crystal & symmetry & case & theory & remark & result & experiment \\
\hline
B2 RuAl & Pm-3m & - & PBE & - & volume per atom 13.5 Å3/atom & volume 13.39 Å³/atom (diffraction) \\
trigonal TiCuAl & P3m1, trigonal & - & PET-OMAD-S (machine-learned potential) & - & elastic stiffness constant C44 35.81 GPa; Poisson's ratio ν_H in the Hill approximation 0.366; v_L (polycrystal) 5.380 km/s; v_t (polycrystal) 2.475 km/s; Debye temperature (elastic) 341.8 K & - \\
fluorite-type SnO2 & Fm-3m & - & PBEsol & - & formation energy per atom -1.53 eV/atom & SnO2 (tetragonal, P42/mnm): formation enthalpy -1.9956 eV/atom (298 K) \\
A7 Sb & - & pressurized to 0.5 GPa & PBEsol+D3 & - & calculated bandgap energy 0.00 eV & Sb (amorphous) at ambient pressure: band gap 0.1 eV \\
hexagonal WNbAlC & P-6m2, hexagonal & - & PBEsol & - & lowest zone-centre optic mode frequency (negative when imaginary) 67.38 cm-1; phonon contribution to the basal-plane electrical resistivity at room temperature 15.31 μΩ·cm; phonon-limited resistivity along the c axis at room temperature 47.39 μΩ·cm; EPC constant λ 0.359; 300 K electron mean free path 7.790 nm & - \\
tetragonal InGa2P3 & I-4m2, tetragonal & - & PBEsol & - & m_e* 0.10 m0 & - \\
B2AsN & P-4m2 & - & PBE & - & volume per atom 9.7 Å3/atom & - \\
tetragonal WMoGe2Si2 & P4mm, tetragonal & - & MACE-MPA-0 (machine-learned potential) & - & lowest zone-centre optic mode frequency (negative when imaginary) 112.1 cm-1 & - \\
orthorhombic ScGa2AlN4 & Cmmm, orthorhombic & - & PBEsol & without LO-TO splitting & highest-frequency Γ mode without LO–TO splitting 681 cm-1 & - \\
CdTe & - & +0.5% isotropic strain within the (001) plane & PBEsol & - & volume per atom 34.3 Å3/atom & unstrained CdTe (F-43m): volume 34.01 Å³/atom (diffraction) \\
rock-salt KBr & Fm-3m, cubic & - & PBEsol & without LO-TO splitting & highest-frequency Γ mode without LO–TO splitting 115 cm-1 & KBr (Fm-3m): highest zone-centre phonon 115 cm⁻¹ (film, far-infrared transmission) \\
trigonal InAuAgSb & P3m1, trigonal & - & PET-OMat-S (machine-learned potential) & - & volume per atom 23.9 Å3/atom & - \\
AlN & - & pressurized to 2 GPa & PBEsol & without LO-TO splitting & highest-frequency Γ mode without LO–TO splitting 726 cm-1 & AlN (F-43m): highest zone-centre phonon 646 cm⁻¹ (film, infrared spectroscopic ellipsometry) \\
zinc-blende BP & - & +3% biaxial strain in (001), no Poisson relaxation & r2SCAN & - & energy difference ΔE with respect to the unstrained lattice 26.59 meV per atom; mean in-plane stress σ_∥ (positive = tensile) 11.61 GPa & - \\
cubic ordered CaTe0.75S0.25 & Pm-3m, cubic & - & PBEsol & - & incompressibility 44 GPa & - \\
hexagonal IrCu & P-6m2, hexagonal & - & LDA (VWN) & - & product of resistivity and electron mean free path in the ab plane 5.886 10⁻¹⁶ Ω m²; product of resistivity and electron mean free path along the c direction 7.806 10⁻¹⁶ Ω m² & - \\
antifluorite K2Te & - & -1% isotropic strain within the (001) plane & PBEsol & - & volume per atom 43.4 Å3/atom & unstrained K2Te (Fm-3m): volume 45.15 Å³/atom (diffraction) \\
B1 YS & - & +1% [110] uniaxial strain & PET-OMat-S (machine-learned potential) & - & lowest zone-centre optic mode frequency (negative when imaginary) 280.2 cm-1 & - \\
tetragonal Ru2GeHf & P4/mmm, tetragonal & - & MACE-MPA-0 (machine-learned potential) & - & polycrystalline shear modulus in the Voigt-Reuss-Hill approximation 98.20 GPa; E_Hill 256.8 GPa; elastic stiffness constant C11 340.4 GPa; elastic stiffness constant C12 149.1 GPa; elastic stiffness constant C13 149.5 GPa; elastic stiffness constant C33 438.6 GPa & - \\
cubic ordered Zr0.75Ti0.25N & Pm-3m, cubic & - & vdW-DF-cx & - & volume per atom 11.4 Å3/atom & - \\
LaIrSi3 & I4mm & +1% biaxial strain in the (001) plane & PBEsol & - & product of resistivity and electron mean free path along the c direction 17.65 10⁻¹⁶ Ω m²; energy difference ΔE with respect to the unstrained lattice 2.533 meV per atom; mean in-plane stress σ_∥ (positive = tensile) 2.231 GPa & - \\
rutile RuO2 & - & +2.25% [110] uniaxial strain & LDA & - & density of states within about 0.2 eV of the Fermi energy 0.622 states/eV per atom; energy difference ΔE with respect to the unstrained lattice 6.762 meV per atom; uniaxial stress (tension positive) 10.00 GPa & - \\
Li2AgPb & F-43m & - & WC & - & density of states within about 0.2 eV of the Fermi energy 0.265 states/eV per atom; average v_F 10.20 10⁵ m/s & - \\
rock-salt SrTe & Fm-3m & -1.2% biaxial strain in the (110) plane & PBEsol & - & hole conductivity effective mass (directional harmonic mean) 0.323 m0; polycrystalline shear modulus in the Voigt-Reuss-Hill approximation 22.58 GPa; E_Hill 56.58 GPa; energy difference ΔE with respect to the unstrained lattice 2.388 meV per atom; mean in-plane stress σ_∥ (positive = tensile) -0.881 GPa & - \\
tetragonal AgRh & P4/mmm, tetragonal & - & PBEsol & doubtful: the cell and its end members may not have kept one structure & ΔE_mix vs. Fm-3m Rh and Fm-3m Ag 356.2 meV per atom & - \\
ZrTiHf2N4 & I-4m2 & - & PET-MAD-S 1.6 (machine-learned potential) & - & formation energy per atom -1.93 eV/atom & - \\
alpha-Ti & - & - & PET-OMAD-S (machine-learned potential) & - & volume per atom 16.7 Å3/atom & volume 17.64 Å³/atom (diffraction) \\
hexagonal diamond Si & P63/mmc & - & HSE06 & - & calculated bandgap energy 1.28 eV & band gap 1.2 eV (4-layer polytype, optical transmission) \\
OsO2 & P42/mnm & at 2.5 GPa & PBE & - & density of states within about 0.2 eV of the Fermi energy 0.486 states/eV per atom & - \\
YScAl2N4 & P4mm & - & SCAN & doubtful & m_e* 0.29 m0 & - \\
CdZnSe2 & P-4m2 & - & PBEsol & - & cell parameter a 4.125 angstrom; unit-cell edge length c 5.919 angstrom; mass per unit volume 5.536 g/cm³; mean nearest-neighbor separation 2.500 angstrom; minimum first-shell coordination distance d_min of Zn 2.460 angstrom; longest Zn bond length in the first coordination shell 2.460 angstrom & - \\
fergusonite LaNbO4 & - & - & PBEsol & - & formation energy per atom -3.26 eV/atom & - \\